DFT results

PBE0 predicts that the complex formed by Al on the Ga site and Ca on the Ga site in β-gallium sesquioxide (space group C2/m) has a charge-state transition level (0/+) referenced to the VBM of 0.86 eV and an acceptor ionization energy (−/0) of 1.20 eV.
RPA+ on r2SCAN's orbitals predicts that interstitial W (W$_{\mathrm{i}}$) diffusion in rhombohedral lanthanum aluminium oxide (doubly positive, unpaired electrons: 2) (remark: If the spin changes on the way, to 0 unpaired electrons, the barrier in r2SCAN could be as low as 1.05 eV, or lower if opposite spins part; If the spin changes on the way, to 0 unpaired electrons, the barrier in HSE06 could be as low as 1.02 eV, or lower if opposite spins part; this method missed its lab check) has a diffusion barrier along [1 2 -1] of 1.72 eV.
HSE06 hybrid DFT predicts that a Ta-on-Mg antisite in corundum-type Mg$_{4}$Ta$_{2}$O$_{9}$ (Wyckoff 4d, x = 1/3, y = 2/3, z = 0.31) has an acceptor ionization energy (−/0) of 5.12 eV, a charge-state transition level (−/0) under the CBM of 0.92 eV, a charge-state transition level (2−/−) referenced to the VBM of 5.81 eV and a charge-state transition level (2−/−) under the CBM of 0.23 eV.
r2SCAN with HSE06 band edges predicts that Mg on the Cu site in bismuth copper selenium oxide (BiCuOSe) (space group P4/nmm) (at the allowed chemical potentials that minimize its formation energy) has a defect formation energy at mid-gap of 1.98 eV.
r2SCAN meta-GGA gives a neutral Ti vacancy in Ca2TiO4 (space group Pnma) (Ti-rich) a ΔM$_{net}$ of 0.0 Bohr magnetons.
r2SCAN with HSE06 band edges gives a Sc-site vacancy in Ba2 F1 O3 Sc1 (space group I4mm) a charge-state transition level (2+/3+) referenced to the VBM of 0.52 eV, a charge-state transition level (2+/3+) under the CBM of 4.52 eV, a charge-state transition level (+/2+) referenced to the VBM of 0.74 eV, a charge-state transition level (+/2+) under the CBM of 4.29 eV, a charge-state transition level (3−/2−) referenced to the VBM of 1.92 eV and a charge-state transition level (3−/2−) under the CBM of 3.12 eV.
r2SCAN meta-GGA gives the (110) surface of Ba1 Cu4 Fe1 La4 O13 (space group P4/m) (top layer BaFeO, then O) a workfunction of 2.04 eV.
r2SCAN meta-GGA gives a vacancy of Se next to a vacancy of Zn in zinc-blende ZnSe (space group F-43m) a complex binding energy (positive means attraction) for V$_{\mathrm{Se}}$ (q = +2) + V$_{\mathrm{Zn}}$ (q = -2) → (V$_{\mathrm{Se}}$–V$_{\mathrm{Zn}}$) (q = 0) of 2.04 eV and a complex binding energy (positive means attraction) for V$_{\mathrm{Se}}$ (q = 0) + V$_{\mathrm{Zn}}$ (q = -2) → (V$_{\mathrm{Se}}$–V$_{\mathrm{Zn}}$) (q = -2) of 0.85 eV.
r2SCAN with HSE06 band edges predicts that Cr on the Cu site in Cu1 S7 Si1 Y3 (space group P6$_{3}$) (remark: further charges may be stable) has a N$_{unpaired}$ (q = +2) of 3, a N$_{unpaired}$ (q = +1) of 4 and a N$_{unpaired}$ (q = 0) of 5.
r2SCAN with HSE06 band edges gives a Mg-on-Sr antisite in strontium magnesium sulfide SrMg$_{2}$S$_{3}$ (space group P-3m1) a spectral width of the emission at T = 300 K (e⁻ capture, initial q = +1) of 0.59 eV.
r2SCAN meta-GGA gives a chemically disordered alloy of Y$_{0.25}$In$_{0.75}$N (space group P6$_{3}$mc) a mixing enthalpy ΔH$_{mix}$ of 44.1 meV per atom, an interaction parameter Ω of 0.470 eV per shared site, a ρ$_{calc}$ of 6.28 g/cm^3 and a relative volume of mixing ΔV$_{mix}$/V$_{Vegard}$ of 0.8 %.
r2SCAN meta-GGA predicts that the (10-11) surface of Ba-Pd compound BaPd$_{5}$ (space group P6/mmm) (top layer Pd, then Pd and Pd) has a workfunction of 4.39 eV.
r2SCAN meta-GGA predicts that a neutral Zn-site vacancy in F1 P1 Sr1 Zn1 (space group P4/nmm) (Zn-rich limit) has a formation energy before relaxation of 2.40 eV and a ΔM$_{net}$ of 0.0 Bohr magnetons.
r2SCAN meta-GGA predicts that the (10-11) surface of PdRhO$_{2}$ delafossite (top layer half a layer of Rh, then O) has a specific surface energy of 1.62 J/m².
r2SCAN with HSE06 band edges predicts that Nb on the Ti site in hafnium titanate (HfTiO$_{4}$) (space group P-1) has a zero-phonon transition energy for hole capture by the q = 0 defect of 3.91 eV, a Franck–Condon shift for hole capture at charge 0 of 0.72 eV, a mean phonon energy of the q → q + 1 hole-capture transition with q = 0 of 84 meV, a lower limit of the Huang-Rhys parameter for hole capture at q = 0 of 8.6, a classical barrier for nonradiative hole capture in charge state 0 of 3.53 eV and an emission peak energy for radiative hole capture in charge state 0 of 3.19 eV.
r2SCAN meta-GGA predicts that the (102) surface of Al4 C1 N2 O1 (space group I-42m) (top layer Al4 C1 N2 O1, then Al4 C1 N2 O1, from the bulk band edges) has an E$_{vac}$ − E$_{VBM}$ of 5.62 eV.
r2SCAN meta-GGA predicts that the (100) surface of caesium-I (top layer half a layer of Cs, then Cs) has a workfunction of 1.90 eV. When Cs (Im-3m) is measured, the work function is 1.92 eV (polycrystal, 300 K, photoelectric).
HSE06 hybrid DFT gives the (0001) surface of Sb3 Sc1 Te6 (space group R-3m) (top layer Te, then 3 Te, from the bulk band edges) a CBM depth below vacuum of 4.30 eV.
r2SCAN meta-GGA predicts that the (110) surface of Ni2CuAl3 (space group P4/mmm) (ending in Ni2CuAl3 over Ni2CuAl3) has a mean in-plane tensile surface stress of 3.4 N/m.
r2SCAN with HSE06 band edges predicts that Se on the P site in beryllium diphosphide (BeP$_{2}$) (space group C2/c) (site (0.17, 0.06, 0.92), multiplicity 8, Wyckoff letter f) has a zero-phonon transition energy for hole capture by the q = 0 defect of 1.07 eV, a Franck–Condon shift for hole capture at charge 0 of 0.15 eV, a mean phonon energy of the q → q + 1 hole-capture transition with q = 0 of 38 meV, a lower limit of the Huang-Rhys parameter for hole capture at q = 0 of 4.1, a classical barrier for nonradiative hole capture in charge state 0 of 1.36 eV and an emission peak energy for radiative hole capture in charge state 0 of 0.92 eV.
r2SCAN with HSE06 band edges predicts that N on O's site in Bi2ZnZrO6 (space group R3) (site 9b at 0.1 0.73 0.28, in the growth that favours it most) has a defect formation energy at mid-gap of 2.77 eV.
HSE06 hybrid DFT gives the complex formed by Ge at a substitutional site and Cu in an interstitial position in diamond cubic elemental silicon (remark: shallow levels aren't counted) a most positive stable charge state of 1 e and a q$_{min}$ (most negative stable charge) of 0 e.
r2SCAN meta-GGA gives the (100) surface of Ba1 Cu1 O6 Se2 (space group Pmn2$_{1}$) (top layer Cu, then 2 O, from the bulk band edges) an E$_{vac}$ − E$_{VBM}$ of 6.43 eV.
r2SCAN meta-GGA predicts that the (10-10) surface of iron molybdenum nitride FeMoN$_{2}$ (space group P6$_{3}$/mmc) (top layer N, then FeMo) has a surface relaxation Δz of the outer N atoms (relative to the slab center, outward positive) of -0.21 Å.
r2SCAN meta-GGA predicts that the B2CeRu(001) surface (space group Pnma, No. 62) (terminated by 2 B over 2 B) has a workfunction of 4.45 eV.
r2SCAN with HSE06 band edges gives F on the Se site in disodium triselenide (Na$_{2}$Se$_{3}$) (space group Pnma) (4c site at fractional coordinates (0.25, 0.25, 0.84), growth optimized for forming this defect) a formation energy in the +1 charge state with the Fermi level at the valence band maximum of 1.40 eV, a formation energy in the 0 charge state with the Fermi level at the valence band maximum of 1.73 eV and a formation energy in the -1 charge state with the Fermi level at the valence band maximum of 2.05 eV.
r2SCAN meta-GGA predicts that the (010) surface of silver magnesium fluoride Ag$_{3}$MgF$_{6}$ (space group P2$_{1}$/c) (top layer half a layer of F, then half a layer of F, Ag, F, AgMg, F, Ag, 2 F, 2 F and Ag) has a m$_{loc}$ of the uppermost Ag sites of 0.49 Bohr magnetons.
r2SCAN meta-GGA predicts that the (10-10) surface of Ce-Ga compound CeGa$_{2}$ (space group P6/mmm) (top layer Ga, then Ce) has a m$_{loc}$ of the uppermost Ce sites of 1.06 Bohr magnetons.
r2SCAN meta-GGA predicts that the (001) surface of calcium nickel zinc silicide CaNiZnSi$_{2}$ (space group I-4m2) (top layer half a layer of Si, then Ca) has a workfunction of 4.22 eV.
r2SCAN meta-GGA predicts that the complex formed by B on the Si site and a N-site vacancy in beta-trisilicon tetranitride has a charge-state transition level (0/2+) referenced to the VBM of 0.50 eV.
r2SCAN meta-GGA gives the (100) surface of manganese gallium selenide Mn$_{5}$GaSe$_{8}$ (space group F-43m) (top layer half a layer of Ga, then Mn$_{2}$Se$_{2}$) a mean surface excess energy per unit area of 0.47 J/m² and a mean surface stress (f$_{xx}$ + f$_{yy}$)/2 (tension positive) of 1.2 N/m.
HSE06 hybrid DFT gives P on the O site in tetragonal zirconium(IV) oxide (remark: further charges may be stable) a charge-state transition level (+/3+) referenced to the VBM of 3.22 eV, a charge-state transition level (+/3+) under the CBM of 2.50 eV, a charge-state transition level (−/+) referenced to the VBM of 3.74 eV and a charge-state transition level (−/+) under the CBM of 1.98 eV.